First-principles data

Task: estimate the PET-MAD-S 1.6 (machine-learned potential) result for InSc3Al2N6 in Cm (remark: without LO-TO splitting).
Answer: maximum zone-center phonon frequency (no LO-TO splitting) 726 1/cm

Task: estimate the DFT-PBE result for Cs3KRb2Cl3Br3 in Cmm2 (+1.2% biaxial strain in the (010) plane).
Answer: energy difference ΔE with respect to the unstrained lattice 0.662 meV/atom and average in-plane stress (σ_xx + σ_yy)/2 (tensile > 0) 0.278 GPa

Task: estimate the DFT-PBEsol result for AlGaO3 in Cm ((100)-plane biaxial strain: -2.4%).
Answer: volume per atom 9.8 Å³/atom

As measured, InN (P63mc) has a Knoop hardness of 1140 kgf/mm² (wurtzite) and a Debye temperature of 660 K (calorimetric, fit over narrow temperature range, heat capacity Debye fit). As measured, InN (P63mc) has a C44 of 55 GPa (film, grazing-incidence inelastic x-ray scattering).
Q: What does PET-OMAD-S (machine-learned potential) give for hexagonal indium nitride?
A: The elastic constant C44 is 42.77 GPa, the VRH Poisson's ratio is 0.333, the Vickers hardness H_V from an empirical formula is 7.323 GPa, the longitudinal acoustic velocity (polycrystalline average) is 5.305 km/s, the polycrystalline shear wave velocity is 2.654 km/s and the Debye temperature from elastic wave velocities is 355.2 K.